Computed values

DFT-PBE predicts that Pb6S3SeTe2 (P2/m) (+3% biaxial strain in the (001) plane) has a calculated band gap of 0.17 eV.
DFT-PBEsol predicts that Ga3Al2P3As2 (R3m) has a calculated band gap of 1.13 eV.
HSE03 predicts that MgCdHF3 (Cmcm) (on the lattice of MgZnHF3) has a calculated band gap of 6.43 eV.
RPBE gives α-Si3N4 (P31c) (-0.5% biaxial strain in the (11-20) plane) a calculated band gap of 4.72 eV. Measurements on unstrained Si3N4 (P31c) find an optical gap of 5.6 eV (powder, diffuse reflectance edge).
DFT-PBE gives TiTa2IrCo8 (Cm) (+2% biaxial strain in the (001) plane) a calculated band gap of 0.00 eV.
DFT-PBE gives α-V2O5 (Pmmn) a calculated band gap of 1.69 eV. In the lab, it shows a band gap of 2.34 eV.
DFT-PBE gives Li2TaNbO6 (R-3) a calculated band gap of 2.81 eV.
HSEsol predicts that rutile TiO2 has a calculated band gap of 3.28 eV. In the lab, it shows a band gap of 3.02 eV (rutile, direct).
GW (G₀W₀@PBE) predicts that BN (Fmm2) (+2.4% biaxial strain in the (010) plane) has a calculated band gap of 4.73 eV. Experimentally, unstrained BN (hexagonal, P63/mmc) has a band gap of 6.4 eV (approximate).
DFT-HSE06 gives tetragonal LaOBiS2 a calculated band gap of 1.31 eV. In the lab, LaOBiS2 (P4/nmm) shows an optical gap of 1.0 eV (from a Tauc plot that assumes a direct transition, at an unstated temperature, by diffuse reflectance, on a powder).
WC predicts that orthorhombic NiGe (Pnma) (+2% biaxial strain in the (001) plane, other dimensions held) has a calculated band gap of 0.00 eV.
GW (G₀W₀@PBEsol) predicts that AlB3N4 (P-43m) (+4.5% uniaxial strain along [111]) has a calculated band gap of 4.93 eV.